Computed values

Nb3SbS6 (Cm)
functional: r2SCAN
mean atomic volume: 20.4 Å^3/atom

Sn2BrF3 (P2_13)
functional: r2SCAN
mean atomic volume: 21.8 Å^3/atom

Na3AgO2 (Ibam)
functional: r2SCAN
mean atomic volume: 14.4 Å^3/atom
experiment: volume = 14.68 Å³/atom (diffraction)

Be2Ga2O5 (C222_1)
functional: r2SCAN
mean atomic volume: 8.7 Å^3/atom

BiScO4 (Cmmm)
functional: r2SCAN
mean atomic volume: 12.9 Å^3/atom

WO2F2 (Cmcm)
functional: r²SCAN+rVV10
mean atomic volume: 12.4 Å^3/atom

IrSiAs3 (P2_1)
functional: r2SCAN
mean atomic volume: 18.5 Å^3/atom

BiCdSe2Cl (C2/m)
functional: r²SCAN+rVV10
mean atomic volume: 26.3 Å^3/atom

ordered Ge0.2Si0.8C (I-4)
functional: r2SCAN
mean atomic volume: 10.6 Å^3/atom

WI4F2 (I4/mmm), no spin
functional: rev-vdW-DF2
mean atomic volume: 33.3 Å^3/atom

Mo3CoB3 (Cmcm)
functional: r2SCAN
mean atomic volume: 10.2 Å^3/atom

RbK2Au3P2 (R-3m)
functional: r2SCAN
mean atomic volume: 27.4 Å^3/atom

CaIn3 (P63/mmc), no spin
functional: r2SCAN
mean atomic volume: 25.9 Å^3/atom

AgMgF3 (R-3c)
functional: r2SCAN
mean atomic volume: 11.9 Å^3/atom

La2Si2O7 (C2/m)
functional: r2SCAN
mean atomic volume: 14.7 Å^3/atom
experiment: La2Si2O7 (P-1): volume = 13.17 Å³/atom (diffraction)

AlAsSe3 (Cmc2_1)
functional: r²SCAN+rVV10
mean atomic volume: 24.6 Å^3/atom

LiSiBO4 (I-4)
functional: r2SCAN
mean atomic volume: 9.4 Å^3/atom
experiment: volume = 9.29 Å³/atom (diffraction)

PdHg (Pm-3m)
functional: r2SCAN
mean atomic volume: 17.5 Å^3/atom
experiment: PdHg (P4/mmm): volume = 16.95 Å³/atom (diffraction)

PdAgH (R3m)
functional: r2SCAN
mean atomic volume: 12.2 Å^3/atom

LuGaF6 (P2_1/c)
functional: r2SCAN
mean atomic volume: 14.9 Å^3/atom

TaSb2 (C2/m)
functional: r2SCAN
mean atomic volume: 22.7 Å^3/atom

NaGaH4 (I4_1/a)
functional: r2SCAN
mean atomic volume: 11.7 Å^3/atom
experiment: NaGaH4 (Cmcm): volume = 13.32 Å³/atom (diffraction)

KClF2 (P4/mmm)
functional: HSE06
mean atomic volume: 20.4 Å^3/atom

Cs2(N3)Cl (P4/mmm)
functional: r2SCAN
mean atomic volume: 27.1 Å^3/atom